ScLu3B8 [P6/mmm] | GGA-PBEsol | lowest optical phonon frequency at Γ (imaginary shown as negative): 140.7 cm^-1
SnGe7Si4 [P3m1] | GGA-PBEsol | E_f: 0.1 eV per atom
B1 barium monoxide | DD-r²SCANH | calculated E_g: 4.2 eV; vs experiment: band gap 4.2 eV (single crystal)
ordered Si0.5Ge0.5O2 [P1], at 4 GPa | HSE06+BSE | E_b (lowest direct exciton): 1.055 eV | lowest dipole-allowed exciton energy: 5.636 eV | RI at 589 nm (incl. excitons): 1.731
cubic scandium mononitride, -1.5% biaxial strain in the (110) plane | OFR2 | V/N: 11 Å³/atom; vs experiment: unstrained ScN (Fm-3m): volume 10.94 Å³/atom (diffraction)
Co4RhHf [F-43m], on the lattice of NbRhCo4 | OFR2 | net magnetic moment μ: 1.1 μB/atom
PdPtTe3S [P3m1] | v2-sregTM | DOS near E_F (about ±0.2 eV): 0.496 states/eV per atom
YB2C2 [I4/mcm] | PET-OMAD-S (machine-learned potential) (remark: without LO-TO splitting) | highest Γ-point phonon frequency: 1336 cm^-1